{"compound": "Na₃ReO₄", "space_group": "Imm2", "method": "PBEsol", "volumetric mass density [g/cm3]": 4.220, "average nearest-neighbor distance ⟨dNN⟩ [angstrom]": 2.004, "unit-cell parameter a [angstrom]": 6.290, "lattice parameter b [angstrom]": 8.256, "lattice parameter c [angstrom]": 4.838, "mean first-shell distance at the Na site [angstrom]": 2.330}
{"compound": "LuHO₂", "space_group": "P2₁/m", "system": "lattice fixed to that of DyHO₂", "method": "HSE06", "calculated direct gap Eg,dir [eV]": 5.404}
{"compound": "Sr₂Au₆Sn", "space_group": "Fm3̄m", "method": "PET-MAD-S 1.6 (machine-learned potential)", "G_VRH [GPa]": 10.34, "Hill-averaged Young's modulus [GPa]": 29.50, "elastic constant C11 [GPa]": 102.0, "elastic constant C12 [GPa]": 50.19, "elastic constant C44 [GPa]": 4.96, "isotropic Poisson ratio (VRH)": 0.427}
{"compound": "Ta₇TiAu₄", "space_group": "I4mm", "method": "PET-OMat-S (machine-learned potential)", "remark": "without LO-TO splitting", "top zone-centre optical mode [cm^-1]": 241}
{"compound": "MgPd₅Ag₂", "space_group": "I4/mmm", "method": "PET-MAD-S 1.6 (machine-learned potential)", "enthalpy of formation [eV atom⁻¹]": -0.26}
{"compound": "Cs₂RbKCd₄P₄", "space_group": "C2/m", "system": "ε_biax = +1% in the (010) plane", "method": "PBEsol", "volume [Å3/atom]": 30.4}
{"compound": "MnCo", "space_group": "Pnma", "method": "HISS", "volume [Å3/atom]": 9.7}
{"compound": "wurtzite InN", "space_group": "P6₃mc", "system": "ε_biax = +0.75% in the (0001) plane", "experiment": "InN (F-43m): highest zone-centre phonon = 457 cm⁻¹ (film, Raman scattering)", "method": "PBEsol", "remark": "without LO-TO splitting", "top zone-centre optical mode [cm^-1]": 553}
{"compound": "half-Heusler ZrPdPb", "space_group": "F-43m", "method": "MACE-MPA-0 (machine-learned potential)", "G_VRH [GPa]": 39.32, "Hill-averaged Young's modulus [GPa]": 104.6, "elastic constant C11 [GPa]": 139.8, "elastic constant C12 [GPa]": 83.74, "elastic constant C44 [GPa]": 49.31, "isotropic Poisson ratio (VRH)": 0.330}
{"compound": "Zr₄IrRhCo₂", "space_group": "Amm2", "method": "PBEsol", "density of states N(E) averaged over approximately EF ± 0.2 eV [states/eV per atom]": 0.526}
{"compound": "MgCuAgI₄", "space_group": "Ama2", "method": "r2SCAN", "enthalpy of formation [eV atom⁻¹]": -0.78}
{"compound": "Ba₂Sr₂Zn", "space_group": "I4/mmm", "method": "PET-MAD-S 1.6 (machine-learned potential)", "remark": "without LO-TO splitting", "top zone-centre optical mode [cm^-1]": 98}
{"compound": "V₄TiC₅", "space_group": "R3̄m", "system": "ε_biax = +2% in the (0001) plane", "method": "PBEsol", "density of states N(E) averaged over approximately EF ± 0.2 eV [states/eV per atom]": 0.417, "strain energy [meV/atom]": 14.22, "average in-plane normal stress (+ tensile, − compressive) [GPa]": 12.26}
{"compound": "C₁₀H₆Te₂", "space_group": "P1̄", "method": "LDA", "me* [mₑ]": 1.86}
{"compound": "3R-Nb₂CS₂", "method": "mBEEF", "density of states N(E) averaged over approximately EF ± 0.2 eV [states/eV per atom]": 0.311}
{"compound": "Co₂RuPd", "space_group": "P2₁/m", "method": "EV93", "magnetic moment [μ_B/atom]": 0.90}
{"compound": "AuAgCl6", "space_group": "P312", "method": "PET-MAD-S 1.6+D3(BJ) (machine-learned potential)", "volume [Å3/atom]": 23.2}
{"compound": "Os2BC3", "space_group": "Fmm2", "method": "r2SCAN", "volume [Å3/atom]": 9.9}
{"compound": "ZrNi₃Ge₂Si₂", "space_group": "Pm", "method": "PBEsol", "ΘD (elastic) [K]": 368.9}
{"compound": "CdAl₂C", "space_group": "P6₃/mmc", "method": "r2SCAN", "volumetric mass density [g/cm3]": 5.139, "average nearest-neighbor distance ⟨dNN⟩ [angstrom]": 2.304, "unit-cell parameter a [angstrom]": 3.082, "lattice parameter c [angstrom]": 14.01, "mean distance between the cadmium site and the 12 closest atoms [angstrom]": 3.064}
{"compound": "Ta₅Cr₂", "space_group": "C2/m", "method": "PBEsol", "ΘD (elastic) [K]": 275.0}
{"compound": "RbMg4As3", "space_group": "P4/mmm", "system": "on the lattice of RbMg4Sb3", "method": "PBEsol", "me* [mₑ]": 0.12}
{"compound": "S₂As₂O₉", "space_group": "P2₁/c", "system": "under 1.5 GPa", "experiment": "S2As2O9 (P21/c) at ambient pressure: volume = 14.13 Å³/atom (diffraction)", "method": "r²SCAN+D3(BJ)", "volume [Å3/atom]": 12.9}
{"compound": "YAlC", "space_group": "Cmcm", "method": "r2SCAN", "unit-cell parameter a [angstrom]": 3.404, "lattice parameter b [angstrom]": 11.44, "lattice parameter c [angstrom]": 5.048, "volumetric mass density [g/cm3]": 4.321, "average nearest-neighbor distance ⟨dNN⟩ [angstrom]": 2.193}
{"compound": "W₂Ru₅", "space_group": "R3̄m", "method": "WC", "density of states N(E) averaged over approximately EF ± 0.2 eV [states/eV per atom]": 1.140}
{"compound": "AuInO2", "space_group": "R-3m", "method": "BLYP", "density of states N(E) averaged over approximately EF ± 0.2 eV [states/eV per atom]": 0.165, "mean magnitude of the group velocity on the Fermi surface [10⁵ m/s]": 1.857}
{"compound": "C₃H₆Se", "space_group": "P2₁/c", "method": "r²SCAN+D3(BJ)", "volume [Å3/atom]": 9.6}
{"compound": "ZrSnSe₄", "space_group": "P2/m", "method": "r²SCAN+D3(BJ)", "mean distance between the tin site and the 6 closest atoms [angstrom]": 2.719}
{"compound": "TiRhPtZn", "space_group": "I4̄m2", "method": "LDA", "calculated band gap Eg [eV]": 0.00}
{"compound": "Sb₈S₉", "space_group": "R3̄m", "system": "uniaxially strained by -2.4% along [11̄00], zero transverse strain", "method": "SevenNet-l3i5+D3(BJ) (machine-learned potential)", "strain energy [meV/atom]": 3.880, "uniaxial stress (tension positive) [GPa]": -2.204}
{"compound": "RuGe4", "space_group": "P3121", "method": "HSE06", "remark": "doubtful: the average over energy may be far from the value at the Fermi level itself, and can even change the other way", "density of states N(E) averaged over approximately EF ± 0.4 eV [states/eV per atom]": 0.330}
{"compound": "CoPt₄Ni₃", "space_group": "I4/mmm", "system": "under 4.5 GPa", "method": "TPSS", "density of states N(E) averaged over approximately EF ± 0.2 eV [states/eV per atom]": 1.210, "degree of spin polarisation around EF [%]": -58.75, "highest spin moment of any atom [μB]": 1.918}